First-principles data

Experimentally, SiS2 (I-42d) has a volume of 21.34 Å³/atom (diffraction). When CdI2-type SiS2 [P-3m1] is calculated with r2SCAN+rVV10, the mean atomic volume is 18.2 Å^3/atom.

In the lab, NiP (Pbca) shows a volume of 12.72 Å³/atom (diffraction). We ran PBEsol on nickel monophosphide [Cmcm] and found that its mean atomic volume is 11.8 Å^3/atom.

When PO2 [Im-3] is calculated with r2SCAN+D3(BJ) (remark: doubtful), the mean atomic volume is 14.6 Å^3/atom.

When ZrPt2Ag [P4/mmm] is calculated with mBEEF, the mean atomic volume is 16.8 Å^3/atom.

We ran SG4 on In4NPAs2 [I-4] and found that its mean atomic volume is 23.6 Å^3/atom.

We ran MACE-MPA-0 (machine-learned potential) on WMoRh2 [Pmm2] and found that its mean atomic volume is 14.8 Å^3/atom.

When Mg2ZrGeN4 [Pmn21] is calculated with PET-OMat-S (machine-learned potential), the mean atomic volume is 13.2 Å^3/atom.

When In3GaAlN5 [R3m] is calculated with LDA, the mean atomic volume is 13.3 Å^3/atom.

When AlB2P2As [Imm2] (at a pressure of 7.5 GPa) is calculated with N12, the mean atomic volume is 13.8 Å^3/atom.

We ran MS-PBEl on W2IrRh [P4/mmm] and found that its mean atomic volume is 14.6 Å^3/atom.

When MgGa2Te2Se2 [C2] is calculated with WC, the mean atomic volume is 28.6 Å^3/atom.

We ran HSE06 on Sr6In2GaSi3 [C2] and found that its mean atomic volume is 31.3 Å^3/atom.

When SnSiGe2 [Pmm2] (-0.8% uniaxial strain parallel to [100]) is calculated with PET-OMat-S (machine-learned potential), the mean atomic volume is 25.8 Å^3/atom.

When Y10BC [C2/m] is calculated with HSE06, the mean atomic volume is 29.3 Å^3/atom.

When LaCo3Pd2 [Cmmm] (-3% uniaxial strain parallel to [010]) is calculated with HISS (remark: doubtful: the cells may be in different spin or electronic states, so their differences needn't come from the stated change), the mean atomic volume is 17.5 Å^3/atom.

When Ni5Al4Si [P4/mmm] is calculated with HSE06, the mean atomic volume is 11.6 Å^3/atom.

We ran PBEsol on dihafnium nitride [P-3m1] and found that its mean atomic volume is 15.2 Å^3/atom.

We ran PET-OMat-S+D3(BJ) (machine-learned potential) on hafnium zirconate [Pc] (ε_biax = +0.5% in the (001) plane) and found that its mean atomic volume is 11.3 Å^3/atom.

When Sc5GaN6 [Pmmm] is calculated with HSE06, the mean atomic volume is 11.0 Å^3/atom.

When Cu2ZnSnS4 (I-4) is measured, the volume is 20.02 Å³/atom (293 K, diffraction). When PMCA copper zinc tin sulphide is calculated with LDA, the mean atomic volume is 18.9 Å^3/atom.

We ran SOGGA on CoAuSn4 [P4/mmm] and found that its mean atomic volume is 21.5 Å^3/atom.

When VRuCo2 [P4/mmm] is calculated with PBEsol, the mean atomic volume is 11.4 Å^3/atom.

When CsSbTe2 [R3m] is calculated with PBEsol, the mean atomic volume is 38.1 Å^3/atom.

In experiments on unstrained FeSi2 (P4/mmm), the volume is 12.47 Å³/atom (diffraction). We ran LDA on iron disilicide [P4/mmm] (-2% uniaxial strain parallel to [001]) and found that its mean atomic volume is 11.8 Å^3/atom.